First-principles data

Compound  Symmetry  Case  lab value  Theory  Remark  Result
CaLa4N4  I4/m  (001) surface, 10.5 Å film  -  r2SCAN+SOC  -  work function φ 2.16 eV
CrB-type scandium monosilicide  -  -  -  r2SCAN+D3(BJ)-ATM  -  volume 17.9 A^3/atom
orthorhombic Bi$_2$P$_2$STe  Pmn2$_1$  -  -  DFT-PBEsol  -  volume 24.5 A^3/atom
AgCu  R-3m  -  -  EAM (force field)  -  volume 14.8 A^3/atom
orthorhombic Al$_{10}$CoNi$_3$Ti$_2$  Amm2  -  -  r2SCAN+rVV10  -  volume 13.5 A^3/atom
GeMnRhTi  -  (110) surface slab, roughly 13 Å in thickness, outermost Ge sites occupied by Sn  -  DFT-PBEsol  -  total magnetic moment per atom 0.20 Bohr magnetons per atom
hexagonal barium nickelate  P6$_3$mc  -  a = 5.631, c = 4.808 Å (diffraction)  DFT-PBEsol  -  lattice constant a 5.607 Å; cell length c 4.789 Å; ρ$_{calc}$ 6.215 g/cm^3; mean NN distance 2.058 Å; mean separation ⟨d⟩ between nickel and its 6 closest neighbors 1.871 Å
triclinic CoF$_8$MgZn$_2$  P-1  -  -  DFT-r2SCAN  -  largest single-site spin moment (m$_{max}$) 2.768 μB; E$_{mix}$ (ref. Mg$_3$CoF$_8$ and Zn$_3$CoF$_8$, both C2/m) 1.503 meV/atom
trigonal Sb$_2$Sc$_6$W  P31m  Mg atom occupying a Sc lattice site ($\mathrm{Mg_{Sc}}$) (11-fold site), 1 of 18 replaced  -  rev-vdW-DF2  doubtful: it includes the strain energy of another functional's geometry  substitution energy 0.93 eV
tetragonal Co$_3$Ru$_3$Ta$_2$  P4mm  neutral Ru vacancy ($\mathrm{V_{Ru}}$) (next to 4 Co, 4 Ru and 4 Ta), vs. pure elements, 32 atoms/cell  -  MACE-MPA-0 (machine-learned potential)  -  defect formation enthalpy ΔH$_f$ 2.23 eV
MgPd2Ga  P4/mmm  Cd substituting for Ga, 1 in 8  -  DFT-HSE06  -  mean density of states in a window of roughly ±0.4 eV centred on E$_F$ 0.307 states/eV per atom
Cs2InBiI6  R3  -  -  DFT-HSE06  doubtful  harmonic mean of the directional hole effective masses 0.128 m_e
(11-20)-oriented hexagonal CuHoPb surface  P6$_3$mc  film thickness 4.6 Å  -  MACE-MPA-0 (machine-learned potential)  -  surface energy 0.94 J m⁻²
trigonal BaO$_6$Ru$_2$  P-31m  -  -  DFT-PBEsol  -  C$_{44}$ 32.43 GPa; ν (Hill average) 0.345
orthorhombic AlB$_4$N$_5$  Imm2  -  -  r2SCAN+D4  -  theoretical largest spacing between adjacent energy levels near the Fermi level 3.894 eV; theoretical energy gap between occupied and unoccupied states 3.894 eV
monoclinic HfNb$_4$Ta$_4$Zr$_3$  Cm  -  -  DFT-r2SCAN  -  volume 19.4 A^3/atom
cubic RuTa$_{15}$  Pm-3m  neutral Ru antisite on the Ta site ($\mathrm{Ru_{Ta}}$) (site 4 of 4), Ru-rich case, periodic cell with 32 atoms  -  MACE-MPA-0 (machine-learned potential)  -  defect formation enthalpy ΔH$_f$ -0.80 eV
MgHg3Se2Te2  Pmm2  Al substituting for Hg (next to 2 Se and 2 Te), 1 in 12  -  DFT-HSE06  doubtful: it includes the strain energy of another functional's geometry  substitution energy -0.38 eV
monoclinic La$_3$Pt$_4$Zn$_4$  C2/m  Ni atom occupying a Zn lattice site ($\mathrm{Ni_{Zn}}$), 1 of 12 replaced  -  DFT-r2SCAN  -  mean density of states in a window of roughly ±0.4 eV centred on E$_F$ 0.504 states/eV per atom
monoclinic PtSe$_6$SnV  Cm  -  -  DFT-r2SCAN  doubtful: it includes the strain energy of another functional's geometry  heat of formation -0.52 eV/atom
Cd2Zn2Se3Te  C2  As substituting for Te, 1 in 4  -  DFT-r2SCAN  -  substitution energy 1.64 eV
tetragonal Ir$_4$Mg$_8$Sr  I4/mmm  neutral Mg self-interstitial ($\mathrm{Mg_{i}}$), vs. pure elements, 52 atoms/cell  -  MACE-MPA-0 (machine-learned potential)  -  defect formation enthalpy ΔH$_f$ 2.38 eV
tetragonal BFe$_2$Mn  I-4  -  -  DFT-HSE06  doubtful: it includes the strain energy of another functional's geometry  heat of formation 0.10 eV/atom
cubic AuH$_3$Ti$_3$  Pm-3n  W atom occupying a Ti lattice site ($\mathrm{W_{Ti}}$), 1 of 12 replaced  -  DFT-HSE06  -  mean density of states in a window of roughly ±0.4 eV centred on E$_F$ 0.291 states/eV per atom
hexagonal GaN$_2$Ti$_3$  P6$_3$/mmc  O atom occupying a N lattice site ($\mathrm{O_{N}}$), 1 of 16 replaced  -  DFT-PBEsol  -  substitution energy -1.23 eV
SC16 gallium arsenide  Pa-3  Mo atom occupying a Ga lattice site ($\mathrm{Mo_{Ga}}$), 1 of 16 replaced  -  LAK  -  cell spin magnetic moment 2.926 μB; largest single-site spin moment (m$_{max}$) 2.318 μB
HfS$_8$Ti$_2$Zr  -  Sb atom occupying a Ti lattice site ($\mathrm{Sb_{Ti}}$) in a sheet, 1 of 6 replaced  -  TM  doubtful: it includes the strain energy of another functional's geometry  substitution energy 3.51 eV
orthorhombic Au$_6$Cu$_5$Ni  Immm  -  -  DFT-PBEsol  -  min. optical phonon freq. at Γ (imag. as negative) 68.22 cm^-1
(110)-oriented tetragonal Al$_5$NbRh$_4$ surface  P4/mmm  film thickness 6.3 Å  -  DFT-r2SCAN  -  surface energy 2.07 J m⁻²
HgTlF6  P-1  -  -  rev-vdW-DF2  -  heat of formation -1.47 eV/atom
monoclinic Nb$_2$Se$_9$  C2/c  neutral Se vacancy ($\mathrm{V_{Se}}$) (site 2 of 5), 44-atom supercell  -  rVV10  -  theoretical largest spacing between adjacent energy levels near the Fermi level 0.288 eV; theoretical energy gap between occupied and unoccupied states 0.288 eV
tetragonal CuGa$_3$Ir$_4$La$_2$  P-4m2  neutral Ir vacancy ($\mathrm{V_{Ir}}$) (site 2 of 3), 30-atom supercell  -  DFT-r2SCAN  -  mean density of states in a window of roughly ±0.4 eV centred on E$_F$ 0.456 states/eV per atom